r2SCAN meta-GGA run on TmIr (space group Pm-3m) finished: mean atomic volume = 18.8 Å^3/atom [experimental value: volume = 18.85 Å³/atom (diffraction)]
r2SCAN meta-GGA run on Sc5Ga2O2 (space group Imma) finished: mean atomic volume = 17.7 Å^3/atom
r2SCAN+D4 run on ZrTaS4 (space group P2/m) finished: mean atomic volume = 21.3 Å^3/atom
r2SCAN meta-GGA run on NdB6 (space group Pm-3m) finished: mean atomic volume = 10.1 Å^3/atom [experimental value: volume = 10.05 Å³/atom (diffraction)]
DFT (PBEsol) run on HfTi4N4 (space group I4/m) finished: mean atomic volume = 10.8 Å^3/atom
r2SCAN+rVV10 run on BiCuS (space group Pnma) finished: mean atomic volume = 23.4 Å^3/atom
r2SCAN meta-GGA run on BiInS2 (space group R-3m) finished: mean atomic volume = 26.3 Å^3/atom
r2SCANh run on Ga15BN16 (space group Im-3m) finished: mean atomic volume = 9.1 Å^3/atom
r2SCAN meta-GGA run on SrCaSi (space group Pnma) finished: mean atomic volume = 30.2 Å^3/atom [experimental value: volume = 30.63 Å³/atom (diffraction)]
r2SCAN+rVV10 run on Sb4SiSe4 (space group P-3m1) finished: mean atomic volume = 26.8 Å^3/atom
r2SCAN meta-GGA run on FeCo4Ga (space group P3m1) finished: mean atomic volume = 11.4 Å^3/atom
r2SCAN meta-GGA run on Pr17Dy6SbO36 (space group P1) finished: mean atomic volume = 17.0 Å^3/atom
r2SCAN+U run on Ni15RhSi8O32 (space group P-1) finished: mean atomic volume = 9.4 Å^3/atom
r2SCAN meta-GGA run on Ba2O (space group P4/nmm) finished: mean atomic volume = 41.7 Å^3/atom
r2SCAN meta-GGA run on AgCuIn2Sn2S8 (space group Imm2) finished: mean atomic volume = 21.7 Å^3/atom
r2SCAN+rVV10 run on Ti3NbC4 (space group Cmmm) finished: mean atomic volume = 10.4 Å^3/atom
r2SCAN meta-GGA run on wurtzite MgTe finished: mean atomic volume = 33.8 Å^3/atom [experimental value: volume = 32.42 Å³/atom (diffraction)]
r2SCAN meta-GGA run on Fe2Ni5Ga (space group Cmmm) finished: mean atomic volume = 11.3 Å^3/atom
vdW-DF-cx run on Sr2Bi2Te5 (space group P-3m1) finished: mean atomic volume = 35.1 Å^3/atom
r2SCAN+rVV10 run on CuInGeS4 (space group I-4) finished: mean atomic volume = 21.2 Å^3/atom
r2SCAN meta-GGA run on MgHfN2 (space group I4_1/amd) finished: mean atomic volume = 11.2 Å^3/atom
r2SCAN meta-GGA run on chalcopyrite MgSiN2 finished: mean atomic volume = 10.6 Å^3/atom
r2SCAN+rVV10 run on NaGeNbO5 (space group P2_1/c) finished: mean atomic volume = 12.7 Å^3/atom [experimental value: volume = 12.87 Å³/atom (diffraction)]
r2SCAN meta-GGA run on BaSeO3 (space group P2_1/m) finished: mean atomic volume = 17.5 Å^3/atom
r2SCAN meta-GGA run on Hf2TiSi2 (space group P4/mbm) finished: mean atomic volume = 17.2 Å^3/atom
r2SCAN meta-GGA run on β-Ga2O3 (space group C2/m), no spin finished: mean atomic volume = 10.5 Å^3/atom [experimental value: Ga2O3 (C2/m): volume = 10.44 Å³/atom (273 K, diffraction)]
HSEsol run on LiPb11Sn4Te16 (space group Cm), no spin finished: mean atomic volume = 32.2 Å^3/atom
r2SCAN meta-GGA run on Cu6ZnSi (space group P-6m2) finished: mean atomic volume = 11.7 Å^3/atom
r2SCAN meta-GGA run on cubic double perovskite Ba2YMoO6 finished: mean atomic volume = 14.8 Å^3/atom
r2SCAN meta-GGA run on B2 MgO finished: mean atomic volume = 9.0 Å^3/atom [experimental value: MgO (Fm-3m): volume = 9.34 Å³/atom (300 K, diffraction)]
r2SCAN meta-GGA run on Nb3Te2 (space group I4/mmm) finished: mean atomic volume = 23.3 Å^3/atom
r2SCAN meta-GGA run on TaRh (space group Pmma) finished: mean atomic volume = 15.7 Å^3/atom